DFT results

crystal; symmetry; system; measured; theory; remark; result
Rh3PdIn4; Im-3m; -; -; r²SCAN+rVV10; -; calculated band gap 0.0 eV
Al₇Ag₁₅GdLiB₈O₃₂; P1, no. 1; -; -; r²SCAN; -; formation energy -1.9 eV per atom
Heusler SnMnNi₂; Fm3̄m, no. 225; -; volume = 13.91 Å³/atom (diffraction); r²SCAN; -; volume 14 Å³ per atom
Co₈Ta; P3̄1m, no. 162; (0001) surface, slab: large; -; r²SCAN; -; adsorption energy of O by r2SCAN -1.43 eV
ordered Sr₀.₅Ca₀.₅HfO₃; P2₁/m, no. 11; (010) surface; -; r²SCAN+rVV10; -; surface energy 1.5 J/m²
GaSbO₃; R3̄, no. 148; -; -; r²SCAN; -; bulk modulus 33 GPa
Co₆Fe₅Si; Immm, no. 71; Cu at infinite dilution; -; r²SCAN; -; "heat of solution of Cu 0.19 eV; heat of solution of Cu at saturation 0.19 eV; change of volume by one atom of Cu -0.2 Å³; excess of the heat at saturation over that from the element 0.00 eV"
SmK₂P₂S₇; C2, no. 5; -; -; HSE; 4f levels left out; "calculated least direct gap 3.34 eV; calculated band gap with spin-orbit coupling 3.32 eV"
ScAuGe; P63mc; (11-23) surface; -; r²SCAN; -; surface energy 1.4 J/m²
MoYB₄; Pbam, no. 55; -; -; r²SCAN+rVV10; -; net magnetic moment 0.0 μB per atom
CuAc₂CsTeSe₃; Cmcm, no. 63; -; -; HSE; -; calculated band gap 2.1 eV
La2Hg5Sn3; Cmmm; -; -; r²SCAN; -; volume 26 Å³ per atom
Pt₅PaSi; P4/mmm, no. 123; (113) surface; -; r²SCAN; -; work function 4.6 eV
Fe₃Ti₂Si; Immm, no. 71; (010) surface, atoms: as cut; -; r²SCAN+rVV10; -; "semilocal ionisation energy 4.75 eV; semilocal electron affinity 4.37 eV"
CaCdBeSO₄F₄; Pmma, no. 51; -; -; r²SCAN; -; calculated band gap 4.7 eV
PaMnSi; Pnma; -; -; r²SCAN; -; "largest atomic moment 3.07 μB; magnetisation 0.00 T; size of the spin polarisation at Fermi level 0.00 %; lead of parallel spins over the best other order -5.6 meV per magnetic atom"
CaMgAl4O8; P21/m; (001) surface, against: GaN; -; r²SCAN; -; "semilocal ionisation energy 5.82 eV; semilocal electron affinity 0.04 eV"
ReLaBa₂O₆; P2₁, no. 4; -; -; r²SCAN; -; formation energy -2.7 eV per atom
Zr₃HfO; Pm3̄m, no. 221; -; -; r²SCAN; -; "density 8.34 g/cm³; energy above competing phases 38 meV/atom; cohesive energy 6.44 eV/atom; states at Fermi level 0.68 per eV per atom"
B9C3N8; P-4m2; neutral N vacancy; -; r²SCAN; -; change of the net moment by a vacancy 0.00 μB
ordered Cs₀.₅Rb₀.₅MgP; P4/nmm, no. 129; -; -; r²SCAN; -; "density 3.25 g/cm³; energy above competing phases 0 meV/atom; cohesive energy 2.72 eV/atom"
Mg₈Se₂S₅Cl₂; Immm, no. 71; -; -; r²SCAN+rVV10; -; volume 19 Å³ per atom
CsNO3; Pnma; (110) surface; -; r²SCAN+rVV10; -; surface energy 0.3 J/m²
LuRbO₂; R3̄m, no. 166; -; -; r²SCAN+U ΔSCF, scaled to measurement; -; estimated energy of Ce³⁺'s lowest 4f-5d absorption 2.06 eV
Sc2SbSe; R-3m; -; -; r²SCAN; -; "density 5.28 g/cm³; energy above competing phases 38 meV/atom; cohesive energy 4.74 eV/atom; states at Fermi level 0.49 per eV per atom"
Mo₃TiC₄; R3m, no. 160; (011̄2) surface; -; r²SCAN; -; surface energy 2.9 J/m²
Mn2GeO6; P42/mnm; -; -; HSE; -; calculated band gap 2.2 eV
Cu3In2GaSe6; C2; -; -; r²SCAN+rVV10; -; net magnetic moment 0.0 μB per atom
BiKSe₂; R3̄m, no. 166; -; -; r²SCAN; -; "shear modulus 22 GPa; Young's modulus 54 GPa"
AlBiS₂; P2/c, no. 13; (111̄) surface; -; r²SCAN; -; surface energy 0.3 J/m²
Cu6TaO8; I422; (100) surface; -; RPBE; -; "adsorption energy of O by RPBE 2.40 eV; adsorption energy of OH by RPBE 0.66 eV; adsorption energy of O less that of OH by RPBE 1.74 eV"
Bi₃SbS₆; Pmc2₁, no. 26; -; -; r²SCAN+rVV10; -; formation energy -0.4 eV per atom